Computed values

At the r2SCAN meta-GGA level, Ru2CoTa [P4/mmm] shows a volume of 14.2 Å³/atom.
At the r2SCAN meta-GGA level, TaMgLaCaO6 [P-1] shows a volume of 12.3 Å³/atom.
At the r²SCAN+U+rVV10 level, PdFeBi2O6 [P21/c] shows a volume of 12.3 Å³/atom.
According to r2SCAN meta-GGA, Mn2SrN2 [I4/mmm] has a volume of 13.4 Å³/atom.
At the r²SCAN+rVV10 level, Sc2Te3 [C2/c] (spin-unpolarized) shows a volume of 29.7 Å³/atom. Measurements on Sc2Te3 (Fddd) find a volume of 29.41 Å³/atom (298 K, diffraction).
At the r²SCAN+rVV10 level, Co3MnTa4Te8 [P3m1] shows a volume of 24.2 Å³/atom.
At the HSE06 hybrid DFT level, V2BaO2F8 [P622] (spin-unpolarized) shows a volume of 22.2 Å³/atom.
At the r²SCAN+rVV10 level, AgIO3 [Pbca] shows a volume of 15.0 Å³/atom. As measured, AgIO3 (Pca21) has a volume of 15.94 Å³/atom (diffraction).